Calculated properties

Within r²SCAN+D3(BJ), AsSbS3 (C2/m) is found to have a hole conductivity effective mass (directional harmonic mean) of 0.776 m_0 and a Γ-point frequency of the computational cell's topmost phonon branch of 360.2 cm^-1.
CsKPt4Se6 (R3m) was studied in LDA, where its hole conductivity effective mass (directional harmonic mean) equals 0.990 m_0.
monoclinic ordered Ga$_{0.6}$Al$_{0.4}$P$_{0.2}$Sb$_{0.6}$As$_{0.2}$ (Cm) was studied in PBE (remark: doubtful: the gap is so narrow that the bands may be inverted), where its hole conductivity effective mass (directional harmonic mean) equals 0.071 m_0.
Within RPBE, cubic ordered Sn$_{0.0625}$Si$_{0.4375}$Ge$_{0.5}$ (F-43m) is found to have a hole conductivity effective mass (directional harmonic mean) of 0.155 m_0.
Within LAK, monoclinic ordered In$_2$Sn$_{0.5}$Ge$_{0.5}$SiO$_7$ (Cm) (remark: doubtful) is found to have a hole conductivity effective mass (directional harmonic mean) of 2.463 m_0.
monoclinic ordered Ga$_{0.5}$Al$_{0.5}$As$_{0.25}$Sb$_{0.75}$ (Cm) was studied in PBE, where its hole conductivity effective mass (directional harmonic mean) equals 0.109 m_0.
Within PBE, monoclinic Zn$_3$Ga$_2$GeO$_8$ (Cm) (remark: doubtful) is found to have a hole conductivity effective mass (directional harmonic mean) of 1.214 m_0.
Within WC, rhombohedral MnNiAs$_2$O$_6$ (R3m) (remark: doubtful) is found to have a hole conductivity effective mass (directional harmonic mean) of 0.591 m_0.
InGaAl3As5 (Cm) was studied in PBE, where its hole conductivity effective mass (directional harmonic mean) equals 0.354 m_0.
Within PBE+D3(BJ), delta-GaSe (P6$_3$mc) is found to have a hole conductivity effective mass (directional harmonic mean) of 0.211 m_0. In the lab, GaSe (P63mc) shows a hole mass of 1.33 m_e (film, 2 layers, in the basal plane, room-temperature ARPES).
orthorhombic ordered WSe$_{0.5}$Te$_{1.5}$ (Pmm2) was studied in rev-vdW-DF2 (remark: doubtful), where its hole conductivity effective mass (directional harmonic mean) equals 0.546 m_0.
Within PBE+D3(BJ), trigonal ordered Al$_{0.75}$Ga$_{0.25}$Te$_{0.25}$Se$_{0.375}$S$_{0.375}$ (P3m1) is found to have a hole conductivity effective mass (directional harmonic mean) of 0.318 m_0 and a ΔE$_{mix}$ vs. P3m1 Ga$_8$Te$_2$Se$_3$S$_3$ and P3m1 Al$_8$Te$_2$Se$_3$S$_3$ of 6.689 meV per atom.